First-principles data

Calculations on monoclinic ordered Ge0.3125Si0.6875 in Pm, No. 6 with PBE0@PBE yield a calculated band-gap energy of 1.6 eV. Calculations on Zn2SeTe in P3m1 with RPBE yield a calculated band-gap energy of 0.5 eV. In experiments on ZnSe0.5Te0.5 (alloy, F-43m), the band gap is 2.12 eV. Calculations on C15 ScAl2 in Fd-3m (at 9 GPa) with PBEsol yield a lattice parameter a of 7.326 angstrom, a density of 3.342 g/cc, a mean nearest-neighbour distance of 2.739 angstrom, a shortest Al nearest-neighbour distance of 2.590 angstrom, a maximum first-shell Al–neighbour separation r_max of 2.590 angstrom and a dilatation ΔV/V of -7.912 %. In the lab, ScAl2 (Fd-3m) at ambient pressure shows a = 7.58 Å (powder XRD) and a density of 3.017 g/cm³ (X-ray density). With PBEsol, we obtain for orthorhombic TiOHCl in Pmm2, No. 25 (+1.6% biaxial strain in the (001) plane) a maximum first-shell H–neighbour separation r_max of 0.995 angstrom and a strain along the (001) plane normal of -1.048 %. Calculations on rhombohedral SnMgN2 in R3m, No. 160 with MACE-MPA-0 (machine-learned potential) (remark: without LO-TO splitting) yield an ω_max(Γ) of 633 1/cm. With vdW-DF-C09, we obtain for orthorhombic MoSe3 in Imma, No. 74 an average volume per atom of 22 A^3/atom. Calculations on tetragonal Fe2Sb in P4/nmm, No. 129 with LAK yield a magnetization M of 1.8 μB/atom. With PBEsol, we obtain for tetragonal Al2ScLuO6 in P4/mmm, No. 123 a conduction-band effective mass of 0.68 mₑ. Calculations on Li3As in P63/mmc with PBEsol+D3 yield an average volume per atom of 15 A^3/atom. When Li3As (P63/mmc) is measured, the volume is 16.27 Å³/atom (diffraction). Calculations on Al2PAs in P-4m2 with r2SCAN yield an average volume per atom of 22 A^3/atom. With PBE, we obtain for cubic SnTiBa2O6 in Fm-3m, No. 225 (remark: without LO-TO splitting) an ω_max(Γ) of 716 1/cm. With MACE-MPA-0 (machine-learned potential), we obtain for GeY2S4 in I-4m2 (+1.5% uniaxial strain along [001]) an average volume per atom of 24 A^3/atom.